Calculated properties

rutile SnO2, uniaxial strain ε = +0.8% along [001] / MACE-MPA-0 (machine-learned potential) (remark: without LO-TO splitting) / ω_max(Γ): 705 cm-1; vs lab value: unstrained SnO2 (rutile, P42/mnm): highest zone-centre phonon = 779.2 cm⁻¹ (powder, Raman)
Ge2Si (Fm-3m), lattice parameters set to Pt2Si values / DFT (PBEsol) (remark: without LO-TO splitting) / ω_max(Γ): 352 cm-1
ZrTiPd2Sn2 (P-4m2) / DFT (PBE) (remark: without LO-TO splitting) / ω_max(Γ): 215 cm-1
Cd3HgZn2Te6 (Cm) / Stillinger-Weber (force field) (remark: without LO-TO splitting) / ω_max(Γ): 259 cm-1
RbYTiO4 (I4mm) / MACE-MPA-0 (machine-learned potential) (remark: without LO-TO splitting) / ω_max(Γ): 860 cm-1
MoSe2, free-standing 2D crystal, uniaxially strained by +1% along a shortest lattice vector / Stillinger-Weber (force field) (remark: without LO-TO splitting) / ω_max(Γ): 404 cm-1
CeRu4P12 (Im-3), at 6 GPa / DFT-LDA (remark: without LO-TO splitting) / ω_max(Γ): 454 cm-1
GaAs, ε_biax = +2% in the (001) plane, all other strains zero / SevenNet-0 (machine-learned potential) (remark: without LO-TO splitting) / ω_max(Γ): 210 cm-1; vs lab value: unstrained GaAs (F-43m): highest zone-centre phonon = 269 cm⁻¹ (far-infrared ellipsometry)
L12 PdCu3 (Pm-3m) / PW91 (remark: without LO-TO splitting) / ω_max(Γ): 240 cm-1
YGa2AlN4 (P-42m) / DFT (PBEsol) (remark: without LO-TO splitting) / ω_max(Γ): 686 cm-1
ordered LuGa0.5Al0.5O3 (R3) / DFT (PBE) (remark: without LO-TO splitting) / ω_max(Γ): 648 cm-1
GaAl2Sb3 (P3m1), at p = 4 GPa / PET-OMat-S (machine-learned potential) (remark: without LO-TO splitting) / ω_max(Γ): 342 cm-1
TiN, (001) biaxial strain, ε = -1.5% / MEAM (force field) (remark: without LO-TO splitting) / ω_max(Γ): 590 cm-1
HfNBr, free-standing 2D crystal / PET-OMat-S+D3(BJ) (machine-learned potential) (remark: without LO-TO splitting) / ω_max(Γ): 678 cm-1
Sn2TiN2O (I4/mmm) / SevenNet-l3i5 (machine-learned potential) (remark: without LO-TO splitting) / ω_max(Γ): 416 cm-1
Sb2S3, free-standing 2D crystal / PET-MAD-S 1.6 (machine-learned potential) (remark: without LO-TO splitting) / ω_max(Γ): 278 cm-1
SnSi5 (P3m1), (0001) biaxial strain, ε = -2.4% / DFT (r2SCAN) (remark: without LO-TO splitting) / ω_max(Γ): 498 cm-1
Ti2Ga (P63/mmc), at p = 2.5 GPa / DFT-LDA (remark: without LO-TO splitting) / ω_max(Γ): 315 cm-1
1T-NbTe2 (P-3m1), shear strain of +1.12% between the [1-100] and [0001] directions / optB88-vdW (remark: without LO-TO splitting) / ω_max(Γ): 245 cm-1; vs lab value: unstrained NbTe2 (monoclinic distorted 1T, C2/m): highest zone-centre phonon = 254.1 cm⁻¹ (Raman spectroscopy)
B2 AuZn / PET-MAD-S 1.6 (machine-learned potential) (remark: without LO-TO splitting) / ω_max(Γ): 132 cm-1
zincblende GaN, ε_biax = +2.4% in the (110) plane, all other strains zero / GFN1-xTB (tight binding) (remark: without LO-TO splitting) / ω_max(Γ): 390 cm-1; vs lab value: unstrained GaN (F-43m): highest zone-centre phonon = 552 cm⁻¹
LuF3 (P-3m1), at 12 GPa / DFT (PBEsol) (remark: without LO-TO splitting) / ω_max(Γ): 532 cm-1; vs lab value: LuF3 (Pnma) at ambient pressure: highest zone-centre phonon = 528 cm⁻¹ (295 K, polarized Raman)
ordered In0.5Ga0.5P0.5As0.5 (P3m1) / DFT-LDA (remark: without LO-TO splitting) / ω_max(Γ): 349 cm-1
FeCo3Ni3Ge (P4mm) / PET-OMat-S (machine-learned potential) (remark: without LO-TO splitting) / ω_max(Γ): 279 cm-1
BiSb (R3m), +4.5% [0001] uniaxial strain, lateral dimensions fixed / DFT-LDA (remark: without LO-TO splitting) / ω_max(Γ): 127 cm-1
ScCu2InO4 (P-3m1) / DFT (PBE) (remark: without LO-TO splitting) / ω_max(Γ): 699 cm-1
NbTi3Si2Ge2 (Pmmm) / PET-OMat-S (machine-learned potential) (remark: without LO-TO splitting) / ω_max(Γ): 357 cm-1
MoTe2, free-standing 2D crystal, both in-plane lattice constants changed by +0.5% / MACE-MPA-0 (machine-learned potential) (remark: without LO-TO splitting) / ω_max(Γ): 268 cm-1
CaSrO4 (I422) / DFT (r2SCAN) (remark: without LO-TO splitting) / ω_max(Γ): 876 cm-1
GeC2O6 (C2) / MACE-MPA-0+D3(BJ) (machine-learned potential) (remark: without LO-TO splitting) / ω_max(Γ): 1075 cm-1
Ni2PI (P-6m2) / PET-OMat-S (machine-learned potential) (remark: without LO-TO splitting) / ω_max(Γ): 282 cm-1
ordered Hf0.25Zr0.25Ti0.5Se2 (Pm) / MACE-MPA-0 (machine-learned potential) (remark: without LO-TO splitting) / ω_max(Γ): 217 cm-1